[HSE06] NbO2Br (Pnma): calculated smallest direct gap = 2.83 eV
[HSE06] alpha-stannous selenide (No. 62): calculated smallest direct gap = 0.94 eV [expt.: smallest direct gap = 1.05 eV (orthorhombic layered Pmcn, 300 K, polarised white-light reflection/transmission)]
[HSE06] CuCs2Sb (No. 63): calculated smallest direct gap = 1.78 eV, density = 4.54 g/cc, formation energy ΔE_cp relative to the most competing phases = -31 meV/atom
[HSE06+D3] Ga(NH3)H3 (Pmn21): calculated smallest direct gap = 6.35 eV, density = 1.72 g/cc, formation energy ΔE_cp relative to the most competing phases = 31 meV/atom
[HSE06] γ-ammonium bromide (No. 129): calculated smallest direct gap = 5.59 eV
[HSE06] K2AsP2 (No. 69): calculated smallest direct gap = 1.15 eV
[HSE06] SiBrCl (No. 11): calculated smallest direct gap = 2.78 eV
[HSE06] LuAgTe2 (No. 166): calculated smallest direct gap = 2.55 eV
[HSE06] aluminum chloride oxide (No. 59): calculated smallest direct gap = 7.61 eV
[r2SCAN] MoNbLiO6 (No. 146): calculated smallest direct gap = 3.03 eV
[HSE06] LuSI (No. 59): calculated smallest direct gap = 3.56 eV
[HSE06] CuKTe (No. 194): calculated smallest direct gap = 1.66 eV